Computed values

* Hf2N (space group P42/mnm): PBE density of electronic states g(E) within roughly 0.2 eV on either side of the Fermi level 0.428 states/eV per atom
* delta-MoN (space group P63mc): optB88-vdW V/N 10.2 Å^3/atom [experiment: volume = 10.01 Å³/atom (diffraction)]